Simulation summary

[vdW-DF3-opt1] F₆K₃Zn (P1̄, no. 2): density of states within about 0.2 eV of the Fermi energy = 0.987 states/eV per atom
[GGA-PBEsol] Ca2GaGe (Amm2): lowest zone-center optical phonon frequency (negative if imaginary) = 111.8 1/cm, electron-phonon interaction constant lambda = 0.199, 300 K electron mean free path = 9.303 nm
[optB88-vdW] BeCd₄S₅ (I4̄, no. 82), external pressure of 1 GPa: V/N = 23 Å^3/atom
[GGA-PBEsol] BiIn₂Te (R3̄m, no. 166): density of states within about 0.2 eV of the Fermi energy = 0.390 states/eV per atom, Fermi velocity averaged over the Fermi surface = 9.654 10⁵ m/s, Voigt–Reuss–Hill shear modulus = 20.20 GPa, E_VRH = 53.34 GPa, C11 = 74.46 GPa, C12 = 33.01 GPa
[GGA-PBEsol] Ti3AuN (Pm-3m), +3% biaxial strain in the (001) plane, other dimensions held: lowest zone-center optical phonon frequency (negative if imaginary) = 114.7 1/cm
[HSE] ordered Ga₀.₇₅Al₀.₂₅Sb (Amm2, no. 38), uniaxially strained by -1.2% along [001]: length of lattice vector a = 4.367 Å, unit-cell parameter b = 8.728 Å, c-axis lattice parameter = 12.13 Å, volumetric mass density = 5.194 g cm⁻³, ⟨d_NN⟩ = 2.656 Å, shortest center-to-vertex distance in the Ga coordination polyhedron = 2.654 Å
[HSE] GaRhTiZn (I4̄m2, no. 119): V/N = 14 Å^3/atom
[r²SCAN] AgAl₃Ti₂ (R3̄m, no. 166): density of states within about 0.2 eV of the Fermi energy = 0.451 states/eV per atom, degree of spin polarisation around E_F = -46.24 %, highest spin magnetic moment among all atomic sites = 0.847 μB
[SevenNet-0 (machine-learned potential)] Ag₄Cu₂Ni (I4/mmm, no. 139): E_form = 0.2 eV per atom
[r²SCAN] B-tantalum pentoxide: lowest zone-center optical phonon frequency (negative if imaginary) = 85.36 1/cm, average ε_∞ = 5.133, static refractive index n(0) averaged over directions = 2.266 [lab value: Ta2O5 (phase not stated): electronic permittivity = 4.8, refractive index = 2.28 (at 400 nm)]
[AM05] C₄Cr₃Nb (Pm3̄m, no. 221): magnetization M = 0.5 μB per atom
[GGA-PBEsol] Ag₂Se₃Si (Imm2, no. 44): θ_D from the mean sound velocity = 180.3 K
[PET-OMat-S (machine-learned potential)] AgHfMgZr (P4mm, no. 99) (remark: without LO-TO splitting): top zone-centre optical mode = 214 1/cm
[rVV10] HfSn2Se5Te (Cm): lowest zone-center optical phonon frequency (negative if imaginary) = 31.02 1/cm
[PBEsol+SOC] Rh₃Sb (Pm3̄m, no. 221) (remark: without LO-TO splitting): top zone-centre optical mode = 234 1/cm
[rev-vdW-DF2] HfPt2S6 (R-3): average electron effective mass = 0.79 mₑ
[rev-vdW-DF2] WRuCoNi (Pmmm), +1% biaxial strain in the (001) plane: magnetization M = 0.2 μB per atom
[vdW-DF-cx] ε1-Cu3Ge (Pmmn), -1.5% uniaxial strain along [001]: V/N = 12 Å^3/atom
[mTASK] Ca₂CdF₂Se₂ (P4̄m2, no. 115): calculated band gap = 3.8 eV
[AM05] wurtz-stannite CdCu₂S₄Si, external pressure of 7.5 GPa: V/N = 18 Å^3/atom [lab value: CdCu2S4Si (Pmn21) at ambient pressure: volume = 19.24 Å³/atom (diffraction)]
[PET-OMAD-S (machine-learned potential)] GeInZn (P4/nmm, no. 129): V/N = 20 Å^3/atom
[GGA-PBEsol] rubidium azide (P4/mmm, no. 123): harmonic average of the effective mass of holes over crystal directions = 2.089 mₑ, Voigt–Reuss–Hill shear modulus = 6.07 GPa, E_VRH = 16.56 GPa, C11 = 33.45 GPa, C12 = 6.80 GPa
[r²SCAN+D3(BJ)] germanium tetrafluoride (I4̄3m, no. 217), external pressure of 3 GPa: calculated band gap = 6.2 eV
[r²SCAN] NV₂Zn (R3̄m, no. 166): density of states within about 0.2 eV of the Fermi energy = 0.585 states/eV per atom, Fermi velocity averaged over the Fermi surface = 3.254 10⁵ m/s, intraband plasma frequency ω_p (isotropic average) = 4.136 eV, ħω_p,ab = 3.955 eV, Drude plasma frequency for light polarized along c = 4.478 eV, orientation-averaged ρλ product = 11.46 10⁻¹⁶ Ω m²